Calculated properties

HSE06 gives AlInO3 (space group R3c) a theoretical bandgap of 4.28 eV. r2SCAN predicts that a 2D sheet of ScGeBiTe4 (space group R3m) (thickness 1 layer) (remark: doubtful) has an electron affinity χ of 4.95 eV. LDA predicts that a neutral Te vacancy in trigonal Te (space group P3221) (under +1.6% of biaxial strain in the (0001) plane, 27-atom cell, from the pure elements) (remark: doubtful: it includes the strain energy of another functional's geometry) has an energy of formation of 1.52 eV. In experiments on Te (P3121), the vacancy formation energy is 0.8 eV (single crystal, approximate, from quenched-in acceptor concentration attributed to vacancies, quenching). LDA gives Ti3NbN4 (space group Cmmm) (remark: doubtful: it includes the strain energy of another functional's geometry) a formation energy of -1.99 eV atom⁻¹. PBE predicts that a (1 1 0)-oriented surface of CsCl-type cobalt monosilicide (space group Pm-3m) (11.7 Å thick layer) (remark: doubtful: it includes the strain energy of another functional's geometry) has a surface energy γ of 0.73 J/m2. PBEsol predicts that a (11-20)-oriented surface of hexagonal molybdenum monophosphide (8.0 Å thick layer) has an electron work function of 4.60 eV. WC predicts that the (11-20) surface of kotulskite (PdTe) (space group P63/mmc) (10.5 Å film) (remark: doubtful: it includes the strain energy of another functional's geometry) has a surface energy γ of 0.65 J/m2. PBE gives EuGe2-type CaSi2 (space group P-3m1) a N(E) within ~0.4 eV of EF of 0.173 states/eV per atom. PW91 predicts that a (0 1 0)-oriented surface of In2AlP2Sb (space group Imm2) (6.3 Å thick layer) (remark: doubtful: it includes the strain energy of another functional's geometry) has a surface energy γ of 0.60 J/m2. LDA gives neutral interstitial oxygen in CdNiO2 (space group R-3m) (32-site supercell) a theoretical electronic gap between occupied and empty levels of 0.000 eV. PBEsol predicts that S-MgCuAl2 has a volume of 16.2 Å3/atom. In experiments on it, the volume is 16.55 Å³/atom (diffraction). PBEsol predicts that Sr3Zr2RuO9 (space group P-3m1) has a formation energy of -2.85 eV atom⁻¹. PBE gives a gallium atom occupying a magnesium lattice site in SrMg2FeH8 (space group P-3m1) (site fraction 1/6) a unit cell dimension a of 4.444 Å, a c-axis lattice parameter of 6.641 Å, an average distance from the dopant site to its nearest neighbor of 1.737 Å and a volume change per atom of -0.972 %. r2SCAN predicts that a 2D sheet of InFe3O4Cl4 (remark: not the ground state) has a net spin moment of 1.23 μB per atom. PBE gives a neutral Ga vacancy (next to 4 As) in Ga4PAs3 (space group Amm2) (32-atom cell, from the pure elements) (remark: doubtful: it includes the strain energy of another functional's geometry) an energy of formation of 2.55 eV. LDA predicts that Pt2LiAg3H4 (space group C2) has a N(E) within ~0.4 eV of EF of 0.139 states/eV per atom. PBE+D3(BJ) gives PtSSe (space group P2/m) a N(E) within ~0.4 eV of EF of 0.193 states/eV per atom. PBE gives a (0 0 1)-oriented surface of wulfenite (lead(II) molybdate) (space group I41/a) (12.0 Å thick layer) (remark: doubtful: it includes the strain energy of another functional's geometry) a surface energy γ of 0.20 J/m2. PBEsol predicts that a 2D sheet of WSSe (space group P-3m1) (thickness 1 layer) has a theoretical bandgap of 1.83 eV. In experiments on WSSe (P3m1), the optical gap is 1.89 eV (film, 1 layer, 4 K, reflectance contrast and photoluminescence). PBEsol gives O substituting for P (site 2 of 2) in Nb4AsP3 (space group C2) (16.7% O) a N(E) within ~0.4 eV of EF of 0.342 states/eV per atom. PBEsol predicts that RbCd4As3 (space group R-3m) (remark: doubtful) has a N(E) within ~0.2 eV of EF of 0.038 states/eV per atom. PBEsol gives Y2TaNbO8 (space group C2) a me* of 2.94 m₀. LDA predicts that As substituting for Te (next to 1 Cd and 3 Hg) in Cd2HgSTe2 (space group P3m1) (1 in 8) (remark: doubtful) has a total spin magnetic moment of the cell of 0.009 μ_B and a maximum site-projected spin moment of 0.002 μ_B. PBE gives a neutral bromine vacancy defect (site 2 of 3) in MgGe2Br6 (space group P-3m1) (36-site supercell) (remark: doubtful: the moment doesn't fit the electron count, so bands are partly filled on this k-mesh) a total spin magnetic moment of the cell of 0.887 μ_B and a maximum site-projected spin moment of 0.121 μ_B. PBEsol predicts that In5Al3P2Sb6 (space group Pm) has a unit cell dimension a of 8.812 Å, a b-axis lattice constant of 4.389 Å and a c-axis lattice parameter of 12.36 Å. LDA predicts that a (1 0 0)-oriented surface of TiSiO4 (titanium orthosilicate) (space group Cmmm) (15.7 Å thick layer) has a theoretical bandgap of 0.84 eV. TPSS gives a molybdenum atom occupying a titanium lattice site in HfGa2-type TiAl2 (site fraction 1/8) (remark: doubtful: it includes the strain energy of another functional's geometry) an energy of substitution of 0.83 eV. r2SCAN predicts that the (11-20) surface of IrAl3 (space group R-3m) (4.3 Å film) has an average nearest-neighbour interatomic distance of 2.581 Å, a height difference between the highest and lowest nuclei in the film of 2.926 Å and a minimum nearest-neighbour distance of 2.471 Å. PBEsol gives a phosphorus atom occupying a selenium lattice site in GeSb2Se2Te2 (space group R-3m) (site fraction 1/8) a N(E) within ~0.4 eV of EF of 0.329 states/eV per atom. PBEsol predicts that the (100) surface of HfNiGe2 (space group Pmn21) (5.8 Å film) has a N(E) within ~0.2 eV of EF of 0.576 states/eV per atom. PET-OMAD-S (machine-learned potential) gives a (11-20)-oriented surface of ordered Ta0.5Nb0.5C (space group P-6m2) (6.1 Å thick layer) a surface energy γ of 2.56 J/m2. vdW-DF-cx predicts that a neutral aluminum-on-silicon antisite defect in AlNbCSi (space group R3m) (28-site supercell) has a N(E) within ~0.4 eV of EF of 0.287 states/eV per atom.